DFT results

| Formula | Space group | System | Functional | Remark | Result | experiment |
|---|---|---|---|---|---|---|
| cubic TaCu3 intermetallic | Fm-3m | - | TM | - | volume per atom 12.9 Å³ per atom | - |
| La4AuAl | P4/mmm | - | GGA-PBEsol | - | density of states N(E) averaged over approximately E_F ± 0.4 eV 1.055 states/eV per atom | - |
| cubic perovskite strontium ferrate(IV) | - | - | DFT-LDA | - | density of states N(E) averaged over approximately E_F ± 0.4 eV 0.251 states/eV per atom; degree of spin polarisation around E_F -34.28 %; largest atomic spin magnetic moment 2.530 μ_B | ordered moment 2.96 μB (cubic perovskite, single crystal, for Fe, 2 K, single-crystal neutron diffraction) |
| tetragonal VNiGa intermetallic | I4mm | - | GGA-PBEsol | - | volume per atom 12.3 Å³ per atom | - |
| tetragonal magnesium cadmium zinc oxide Mg2CdZnO4 | I-42m | - | PBE0 | - | theoretical energy band gap 3.70 eV | - |
| trigonal YScCu2Ga2 intermetallic | P-3m1 | - | vdW-DF-cx | - | theoretical energy band gap 0.00 eV | - |
| tetragonal Hf2CrIn intermetallic | P4/mmm | +2.4% axial strain along [100] at fixed cross-section | HSE | doubtful: differences from other cells or methods may come from unequal k-meshes, smearings or other settings | lowest optical phonon frequency at Γ (imaginary shown as negative) 75.13 cm⁻¹ | - |
| orthorhombic lanthanum nickel silicide LaNiSi | Fdd2 | - | GGA-PBEsol | - | volume per atom 19.7 Å³ per atom | - |
| tetragonal LaScZn2 intermetallic | P4/mmm | - | PET-OMat-S (machine-learned potential) | - | volume per atom 22.5 Å³ per atom | - |
| hexagonal magnesium molybdenum nitride MgMoN2 | P63/mmc | +2% strain applied along the [0001] axis | PET-OMat-S (machine-learned potential) | - | mean κ_lat (T = 300 K) 45.98 W/(m K); phonon thermal conductivity perpendicular to the c-axis at 300 K 58.09 W/(m K); c-axis lattice thermal conductivity at 300 K 21.76 W/(m K); Tr(κ_L)/3 at 300 K with zero isotopic mass variance 54.52 W/(m K) | - |
| rhombohedral HgZnSSe | R3m | (0001) plane strained biaxially by -1% | GGA-PBEsol | without LO-TO splitting | highest phonon wavenumber at q = 0 (without LO–TO splitting) 296 cm⁻¹ | - |
| triclinic magnesium mercury indium fluoride MgHgIn2F10 | P-1 | - | GGA-PBEsol | - | orientationally averaged electronic relative permittivity ε_r,∞ 2.526; long-wavelength index of refraction (isotropic average) 1.589 | - |